{"formula": "WY6O12", "sg": "R-3", "experiment": "a = 9.751, c = 9.332 Å (diffraction); WY6O12 (Fm-3m): density 6000 kg/m³", "xc": "hybrid DFT (HSE06)", "lattice constant a [Å]": 9.743, "lattice constant c [Å]": 9.307, "density [g/cm³]": 5.920, "mean distance to the nearest neighbour [Å]": 2.088, "shortest distance from Y to its first shell of neighbours [Å]": 2.180, "longest distance from Y to its first shell of neighbours [Å]": 2.693}
{"formula": "MgHg2Pb2Se5", "sg": "I-4m2", "xc": "hybrid DFT (HSE06)", "formation energy [eV/atom]": -0.54}
{"formula": "Hf3GeO8", "sg": "I-42m", "xc": "hybrid DFT (HSE06)", "bulk modulus [GPa]": 229}
{"formula": "InGeBi", "sg": "Cm", "xc": "DFT (r2SCAN)", "bulk modulus [GPa]": 35}